Calculated properties

## BaSr2Mg2 (Cmcm)
r²SCAN results
mean atomic volume: 43 A^3/atom

## double perovskite CoLa$_2$O$_6$Ti
r2SCAN+U results
mean atomic volume: 12 A^3/atom

## Nd2Si2O7 (P21/c)
r²SCAN results
mean atomic volume: 12 A^3/atom
observed: Nd2Si2O7 (P212121): volume = 13.84 Å³/atom (diffraction)

## O$_6$PuSr$_2$Y (P2$_1$/c)
r²SCAN results
mean atomic volume: 15 A^3/atom

## Ca$_2$Ge$_3$InPt$_2$ (Cm)
r²SCAN results
mean atomic volume: 20 A^3/atom

## BRh$_6$Zn$_2$ (Fm$\bar{3}$m)
r²SCAN results
mean atomic volume: 13 A^3/atom

## Au4InSn5 (Immm)
r²SCAN results
mean atomic volume: 26 A^3/atom

## Ca$_2$CuF$_8$Pb (P$\bar{1}$)
r2SCAN+U results
mean atomic volume: 14 A^3/atom